Simulation summary

crystal	space group	system	functional	remark	result	experimental value
orthorhombic zinc silicon nitride	-	(100)-oriented surface, 7.9 Å film	PET-MAD-S 1.6 (machine-learned potential)	-	γ_surf 2.0 J m⁻²	-
zinc-blende InP	F-43m	-	DFT-LDA	-	volume per atom 25 A^3/atom	volume 25.27 Å³/atom (diffraction)
In6Se3Te2S	-	sheet	WC	doubtful	valence band maximum below the vacuum level 5.5 eV	-
ordered In0.5Ga0.5S	R3m	sheet, 1 layer	PBE+D3(BJ)	doubtful	E_vac − E_CBM 4.6 eV	-
CdSn2O3	C2/m	(100)-oriented surface, 13.7 Å film	DFT (PBEsol)	-	E_vac − E_CBM 3.0 eV	-
ordered Ta0.5Nb0.5Ru3	C2/m	V_Ta⁰ center, 32-atom cell, from the pure elements	PW91	doubtful: it includes the strain energy of another functional's geometry	formation energy 3.4 eV	-
orthorhombic ZnGeN2	Pna21	-	MACE-MPA-0+D3(BJ) (machine-learned potential)	-	volume per atom 12 A^3/atom	volume 11.40 Å³/atom (diffraction)
TiSnSe4	P2_1/m	-	DFT-LDA	-	density of states within about 0.4 eV of the Fermi energy 0.327 states/eV per atom	-